Calculated properties

1. ordered AlTa₀.₅Nb₀.₅O₄ [Cm], under biaxial strain of +3.6% in the (001) plane, other dimensions fixed: DFT (PBEsol) mean distance to the nearest neighbour 1.891 Å, shortest distance from Ta to its first shell of neighbours 1.821 Å, longest distance from Ta to its first shell of neighbours 2.259 Å
2. ordered ReS₁.₅Te₀.₅ [P3m1]: PBE+D3(BJ) net moment 0.07 μB per atom
3. MgAl3 [Cmmm]: DFT (PBEsol) bulk modulus 69 GPa
4. alpha-Zr [P6₃/mmc]: DFT (PBEsol) density 6.741 g/cm³, mean distance to the nearest neighbour 3.146 Å, lattice constant a 3.189 Å, lattice constant c 5.102 Å, mean distance from the Zr site to its 12 nearest neighbours 3.168 Å [experiment: density = 6.57 g/cm³ (hcp, 293 K), a = 3.23, c = 5.14 Å (hcp, 298 K)]
5. B₅GaN₅P [P3m1]: r²SCAN+rVV10 volume 9.3 Å³ per atom
6. MnNi₂Pd₂Pt₃ [Cmmm], using the Fe₂MnPt₃Ni₂ cell parameters: DFT (PBEsol) density of states within about 0.2 eV of the Fermi level 1.352 states/eV per atom, spin polarisation near the Fermi level -12.98 %, largest spin moment on one atom 3.288 μB
7. InSe, nanosheet: DFT-LDA (remark: without LO-TO splitting) top optical phonon 235 cm⁻¹
8. Bi₂Ni₃Sn₂ [C2/m]: PET-OMat-S (machine-learned potential) (remark: without LO-TO splitting) top optical phonon 194 cm⁻¹
9. Ni₇Si₈Zr [Amm2], using the ZrTi₇Si₈ cell parameters: DFT (PBEsol) density of states within about 0.4 eV of the Fermi level 0.547 states/eV per atom
10. C₃GeSi₃Sn [Cm]: DFT (PBE) density of states within about 0.2 eV of the Fermi level 0.126 states/eV per atom
11. kesterite-type Cu₂S₄SnZn: PET-MAD-S 1.6 (machine-learned potential) volume 19.9 Å³ per atom [experiment: volume = 20.02 Å³/atom (293 K, diffraction)]
12. rutile O₂Ti, uniaxial [001] strain of -2.4%, laterally clamped: PBE+D3(BJ)-ATM calculated smallest direct gap 1.917 eV [experiment: unstrained O2Ti (rutile, P42/mnm): smallest direct gap = 3.2 eV]
13. ReS₂SnTe₂ [P-6m2]: DFT (PBE) calculated band gap 0.00 eV
14. InP: GFN1-xTB (tight binding) bulk modulus 68 GPa [experiment: bulk modulus = 72.5 GPa]
15. Mg5ZnO6 [P2/m], -2.4% uniaxial strain along [001]: DFT (PBE) longest distance from Mg to its first shell of neighbours 2.128 Å, mean transverse strain 0.451 %
16. ordered Si₀.₂₅Ge₀.₇₅ [P3m1], (0001) biaxial strain, ε = +1.5%: Tersoff (force field) energy relative to the unstrained cell 5.764 meV/atom, mean in-plane stress, positive in tension 2.743 GPa